compound  space group  case  method  remark  result  lab value
Ti2Hf2SSe7  P3m1  Sc-for-Ti substitution (Sc_{Ti}) (site 2 of 2), x_Sc = 25%  LDA  doubtful: the average over energy may be far from the value at the Fermi level itself, and can even change the other way  density of states within about 0.4 eV of the Fermi level 0.298 states/eV per atom  -
Zn4Sr2Ba(100) surface  Immm  6.6 Å slab  PBEsol  -  density of states within about 0.2 eV of the Fermi level 0.809 states/eV per atom  -
CdPb2S2Se  I4/mmm  P-for-S substitution (P_{S}), x_P = 25%  PBEsol  -  density of states within about 0.4 eV of the Fermi level 0.205 states/eV per atom  -
LaYAgZn  F-43m  (110) surface, 12.9 Å film  HSE06  doubtful: it includes the strain energy of another functional's geometry  surface energy 0.93 J/m²  -
SnPb3SSe3(010) surface  Cm  6.4 Å slab  HSE12+SOC  -  electron affinity 3.81 eV  -
RhZnF6  R-3  Mo-for-Rh substitution (Mo_{Rh}), substitution level 1/4  r2SCAN  -  lattice constant a 4.985 Å; lattice constant c 13.76 Å; mean distance from the doped site to its 6 nearest neighbours 1.885 Å; change in volume per atom 0.952 %  -
4H-Ge  P63/mmc  substitutional Pd impurity (Pd_{Ge}) (site 2 of 2), substitution level 1/32  r2SCAN  doubtful  substitution energy 0.61 eV  -
Cu2Ni3La  P6/mmm  neutral vacancy on the La sublattice (V_{La}), 36-atom supercell  WC  -  density of states within about 0.4 eV of the Fermi level 0.877 states/eV per atom  -
NiCuO2  P63/mmc  -  PBEsol+DMFT  -  largest lasting moment of a d shell in the paramagnet 1.393 μB; largest instantaneous moment of a d shell 1.669 μB  -
Magnéli phase Ti6O11  -  -  r2SCAN  -  lattice constant a 5.557 Å; lattice constant b 7.114 Å; lattice constant c 9.722 Å  a = 5.552 Å (X-ray diffraction, on the paper's own axes)
Ag2S3(100) surface  Fdd2  9.0 Å slab  r²SCAN+D4  -  electron affinity 4.60 eV  -
Al2CaO4  P21/m  -  HSE06  -  computed band gap 6.91 eV  -
AlPd7Ge2(100) surface  I4/mmm  8.0 Å slab  optPBE-vdW  -  work function 4.86 eV  -
TiMnSc2O6  R3  -  r²SCAN+rVV10  -  largest spin moment on one atom 4.202 μB  -
SrI2  R-3m  sheet, 2 layers  LDA  -  electron affinity 3.18 eV  -
Mo2Al  P-3m1  (10-11) surface, 8.8 Å film  HSE12s  -  density of states within about 0.2 eV of the Fermi level 0.508 states/eV per atom  -
infinite-layer SrCuO2  P4/mmm  Y substituting for Sr, 1 in 8  r2SCAN  -  density of states within about 0.4 eV of the Fermi level 0.168 states/eV per atom  -
AlPtLu(010) surface  Pnma  8.7 Å slab  MACE-MPA-0 (machine-learned potential)  -  surface energy 1.37 J/m²  -
Y6NiSiGe  P-6  -  MACE-MPA-0 (machine-learned potential)  -  transverse speed of sound in a polycrystal 2.083 km/s; elastic Debye temperature 238.7 K  -
IrLi2Br6  P-31m  -  r²SCAN+D3(BJ)  -  net magnetic moment 0.11 μB per atom  -
AuSrF4  I4/mcm  neutral Au antisite on the Sr site (Au_{Sr}), 24-atom supercell  r2SCAN  -  density of states within about 0.4 eV of the Fermi level 0.438 states/eV per atom  -
NbSe2IBr  P-1  2D sheet, thickness 1 layer  r²SCAN+rVV10  -  ionization potential 5.45 eV  -
MnS2  -  neutral S vacancy in a sheet, 36-atom cell, Mn-rich  LDA  doubtful: it includes the strain energy of another functional's geometry  formation energy 1.16 eV  -
Mn10B4GaGe  I422  -  LDA  doubtful: it includes the strain energy of another functional's geometry  formation energy -0.19 eV per atom  -
Co2B  I4/mcm  V substituting for Co, 1 in 16  PBEsol  -  lattice constant a 4.935 Å; lattice constant c 4.172 Å; mean distance from the doped site to its 15 nearest neighbours 2.455 Å; change in volume per atom 1.016 %  -
CuSrLiF6  P312  neutral He interstitial (He_{i}), 27-atom supercell  r²SCAN+rVV10  -  net spin moment of the cell 6 μB; largest spin moment on one atom 1.242 μB  -
InAgCa2(110) surface  Fm-3m  10.5 Å slab  HSE06  doubtful: it includes the strain energy of another functional's geometry  surface energy 0.59 J/m²  -
2H-BaNiO3  P63/mmc  As substituting for Ni, 1 in 6  r2SCAN  -  net spin moment of the cell 1 μB; largest spin moment on one atom 0.467 μB  -
Cu3Pd2  C2/m  Ni-for-Pd substitution (Ni_{Pd}), substitution level 1/12  HSE06  -  density of states within about 0.4 eV of the Fermi level 0.234 states/eV per atom  -
CdHgSTe  Pm  neutral Te-on-S antisite (next to 2 Cd and 2 Hg), 24-atom cell  r2SCAN  -  mean outward shift of the defect site's first shell of neighbours 0.215 Å; largest shift of a host atom 0.241 Å  -
InAlSb2  R3m  -  r2SCAN  -  lattice constant a 4.501 Å; lattice constant c 22.07 Å; density 4.957 g/cm³; mean distance to the nearest neighbour 2.715 Å; shortest distance between two atoms 2.670 Å  -
ZrPd2Al5  I4/mmm  (100) surface, 10.2 Å film  optB88-vdW  -  density of states within about 0.2 eV of the Fermi level 0.383 states/eV per atom  -